Simulation summary

## Bi3 O4 Se2 Y1 (Amm2)
r2SCAN results
formation energy from the elements: -1.63 eV per atom

## Al1 Au2 Ti5 (I4/mmm)
r2SCAN results
formation energy from the elements: -0.37 eV per atom

## Co3Ag (Pmmn)
r2SCAN results
formation energy from the elements: 0.30 eV per atom

## Ag1 F6 Fr1 Sn1 (P312)
r2SCAN results
formation energy from the elements: -2.50 eV per atom

## Cr12 Ga1 Sn2 (I4/m)
PBEsol results
formation energy from the elements: 0.11 eV per atom

## Ca6VO8 (Fm-3m)
r2SCAN results
remark: doubtful: it includes the strain energy of another functional's geometry
formation energy from the elements: -3.13 eV per atom

## Co1 Fe1 Mn8 Pt6 (Fmmm)
PET-OMat-S (machine-learned potential) results
remark: not the ground state
formation energy from the elements: -0.25 eV per atom

## Nb2 Pd1 S6 (C2/m), nanosheet, 1-layer slab
PET-OMat-S (machine-learned potential) results
remark: doubtful: it includes the strain energy of another functional's geometry
formation energy from the elements: -0.81 eV per atom

## Bi1 S5 Sb3 Te1 (Pm)
r2SCAN results
remark: doubtful: it includes the strain energy of another functional's geometry
formation energy from the elements: -0.25 eV per atom

## Fe1 La2 O6 Sn1 (R-3)
PBEsol results
remark: not the ground state
formation energy from the elements: -2.44 eV per atom

## Co5 Ir3 Ti8 (I4/mmm)
HSE06 results
remark: doubtful: it includes the strain energy of another functional's geometry
formation energy from the elements: -0.80 eV per atom

## C1 N4 Sc5 (I4/m)
rev-vdW-DF2 results
remark: doubtful: it includes the strain energy of another functional's geometry
formation energy from the elements: -1.81 eV per atom

## Al3 Bi4 H4 In1 Rb4 (P3m1)
PBEsol+D3(BJ) results
remark: doubtful: it includes the strain energy of another functional's geometry
formation energy from the elements: -0.29 eV per atom

## Co2 Ni1 Pt2 (Amm2)
r2SCAN results
formation energy from the elements: -0.11 eV per atom

## Al4 Ba4 N1 O1 P4 (Cmmm)
SevenNet-0 (machine-learned potential) results
formation energy from the elements: -0.98 eV per atom

## CoNiCu3 (R3m)
PBEsol results
formation energy from the elements: 0.06 eV per atom

## ZrTi2Ir2RhIn3 (Amm2)
PBEsol results
formation energy from the elements: -0.56 eV per atom

## RhAu8 (I4/mmm)
PET-OMat-S (machine-learned potential) results
formation energy from the elements: 0.04 eV per atom

## HZn2BO4 (P21)
PBEsol results
formation energy from the elements: -1.73 eV per atom
measured: formation enthalpy = -3030 kJ/mol for Zn4B2H2O8, or -1.963 eV/atom (powder, solution calorimetry in hydrochloric acid)

## Al4 Au3 Pd1 (Cc)
r2SCAN results
formation energy from the elements: -0.53 eV per atom

## Ir3CoSi2 (Pmc21)
HSE06 results
remark: doubtful: it includes the strain energy of another functional's geometry
formation energy from the elements: -0.60 eV per atom

## Co4 Ni5 Rh2 (P1)
HSE06 results
remark: doubtful: it includes the strain energy of another functional's geometry
formation energy from the elements: -0.12 eV per atom

## Al2Mo5 (R-3m)
PET-OMat-S (machine-learned potential) results
formation energy from the elements: -0.08 eV per atom

## Ni9 Sb1 Si2 (P4/mmm)
mBEEF results
remark: doubtful: it includes the strain energy of another functional's geometry
formation energy from the elements: -0.35 eV per atom

## Mo5 Nb6 W1 (Immm)
PBEsol results
formation energy from the elements: -0.11 eV per atom

## Hf3 Se6 Zr1 (R-3)
PET-MAD-S 1.6 (machine-learned potential) results
formation energy from the elements: -1.49 eV per atom

## AuSnSb (P213)
r2SCAN results
formation energy from the elements: -0.10 eV per atom

## lithium aluminum diselenide (I-42d)
PET-OMAD-S+D3(BJ) (machine-learned potential) results
formation energy from the elements: -1.02 eV per atom

## C1 Cr2 N1 Ni1 (Cmc2_1)
PBEsol results
formation energy from the elements: -0.18 eV per atom

## Ti4FeZn (P4/mmm)
OFR2 results
remark: doubtful: it includes the strain energy of another functional's geometry
formation energy from the elements: -0.22 eV per atom

## Fe2Pd12ZnHg (I4/mmm)
r2SCAN results
formation energy from the elements: -0.19 eV per atom

## Cd1 Hg2 Te5 Zn2 (R3m)
LDA results
remark: doubtful: it includes the strain energy of another functional's geometry
formation energy from the elements: -0.25 eV per atom